Computed values

Compound, Space group, System, Theory, Calculated band gap [eV], expt.
IrWO5, Amm2, +1.6% biaxial strain in the (001) plane, DFT-PBEsol, 0.00, -
rock-salt silver chloride, -, under 4 GPa, HSE06@PBE, 2.34, "AgCl (rock-salt, Fm-3m) at ambient pressure: band gap = 3.2 eV (300 K, indirect)"
SbBN₂, "C2/m, #12", -, hybrid DFT (HSE06), 0.62, -
ordered Ba₀.₅Sr₀.₅CaSn, "Pmn2₁, #31", strained +3.6% in shear between [001] and [100], DFT (LDA), 0.28, -
beta-germanium nitride, -, -, WC, 1.85, -
rubidium hexafluorostannate, "P3̄m1, #164", -, hybrid DFT (HSE06), 7.51, -
trigonal selenium, "P3₁21, #152", -, HSE06@PBE, 1.68, "band gap = 1.74 eV (hexagonal, 300 K, direct)"
cesium hexafluorobismuthate, "R3̄, #148", under biaxial strain of -1% in the (0001) plane, HSE06@PBE, 5.09, -
hexagonal tungsten trioxide, "P6/mmm, #191", uniaxial strain ∥ [11̄00]: +3%, HSE06@PBE, 2.17, "WO3 (P6/mmm): band gap = 2.81 eV (nanostructure, UV-vis diffuse reflectance)"
Sn₃Ge₄Si₅, "P3m1, #156", under biaxial strain of -1% in the (0001) plane, hybrid DFT (HSE06), 0.00, -
HfPtS₄, "P2/m, #10", under biaxial strain of -2% in the (100) plane, PBE0@PBE, 1.81, -
ordered Mg₀.₂₅Cd₀.₂₅Zn₀.₅O, "Pm, #6", uniaxial strain ∥ [010]: +3.6%, HSE06@PBE, 2.31, -
ordered Ga₀.₄Al₀.₆P₀.₆As₀.₄, "Cm, #8", under biaxial strain of -4.5% in the (100) plane, PBE0@PBE, 2.15, -
low quartz (silica), -, -, hybrid DFT (HSE06), 7.67, "band gap = 9.0 eV (quartz, approximate)"
WTaSe₃Te, "P3m1, #156", -, WC, 0.00, -
SnSi₂Ge₃, "Imm2, #44", uniaxial strain ∥ [010]: -1%, HSE06@PBE, 0.83, -